[HSE06 hybrid DFT] TaV₃Ga₂C₂ (P3m1): lowest optical phonon at the zone centre (negative if imaginary) = 89.48 cm⁻¹
[r2SCAN+D3(BJ)-ATM] MgCdZn2S4 (Amm2): volume = 21.5 Å³/atom
[r2SCAN meta-GGA] lithium niobate-type zinc metagermanate: static dielectric constant = 17.9
[r2SCAN meta-GGA] Rb₂BiSbO₄ (C2), +1.5% axial strain in the [100] direction: lattice constant a = 8.194 Å, lattice constant b = 8.637 Å, lattice constant c = 5.804 Å, density = 5.530 g/cm³, mean distance to the nearest neighbour = 2.225 Å, shortest distance from Bi to its first shell of neighbours = 2.087 Å
[DFT (PBEsol)] InAl3P4 (Amm2): volume = 21.6 Å³/atom
[r2SCAN meta-GGA] CuIr₃ (Cmmm), +1.2% axial strain in the [100] direction: lowest optical phonon at the zone centre (negative if imaginary) = 33.13 cm⁻¹
[DSH] BaMgW2O8 (I-4m2): calculated band gap = 7.45 eV
[r2SCAN+D3(BJ)] PtS2Cl6 (P-1), at 4 GPa: volume = 21.4 Å³/atom
[HISS] titanium monofluoride (R-3m): calculated band gap = 0.00 eV
[r2SCAN meta-GGA] KGaSnS4 (I-4), +0.75% biaxial strain in the (001) plane: strain normal to the (001) plane = -0.819 %
[DFT (PBEsol)] SnSi₃ (Pmmn), fixed GeSi₃ cell (remark: without LO-TO splitting): highest zone-center phonon frequency = 556 cm-1
[DFT (PBEsol)] Zr₂VIn (P4/mmm), fixed Zr₂TaIn cell (remark: doubtful): net magnetic moment = 0.24 μB/atom
[DFT (PBEsol)] Al₃GaO₄ (P1), +1.2% axial strain in the [001] direction: static dielectric constant = 7.4
[DFT (PBEsol)] Cd₃ZnS₂Te₂ (P3m1): elastic constant C44 = 13.02 GPa, Poisson's ratio (Hill average) = 0.356, longitudinal speed of sound in a polycrystal = 3.680 km/s, transverse speed of sound in a polycrystal = 1.742 km/s, elastic Debye temperature = 192.8 K
[r2SCAN meta-GGA] Hg2SeS (C2/m), on the lattice of Pb2SeS: mean distance to the nearest neighbour = 2.524 Å, mean distance from the Hg site to its 6 nearest neighbours = 3.112 Å
[HISS] Ni3Sn (I4/mmm): calculated band gap = 0.00 eV; vs measured: Ni3Sn (P63/mmc): band gap 0 eV (a metal, no gap)
[optPBE-vdW] InGa₆N₇ (R3m) (remark: doubtful: it includes the strain energy of another functional's geometry): formation energy = -0.42 eV/atom
[DFT (PBEsol)] ZrNbRu (I4mm), on the lattice of TaNbRu: lowest optical phonon at the zone centre (negative if imaginary) = 172.2 cm⁻¹
[BEEF-vdW] CaMnAs (P4/nmm): volume = 19.5 Å³/atom
[HSE06 hybrid DFT] Y₆C₃Se₂S (C2/m): calculated band gap = 0.42 eV
[DFT (PBEsol)] K₂MgSnS₄ (I-42m): elastic Debye temperature = 259.5 K
[optB86b-vdW] Zr₂NiAl (Pmm2): density of states within about 0.2 eV of the Fermi level = 1.028 states/eV per atom, mean Fermi velocity = 1.926 10⁵ m/s
[PET-OMat-S (machine-learned potential)] MoNi₂Al (P4/mmm), shear strain of +4.5% between the [110] and [001] directions: lowest optical phonon at the zone centre (negative if imaginary) = 148.8 cm⁻¹
[revM06] Na₂GeSeTe (P2₁/m): calculated band gap = 2.72 eV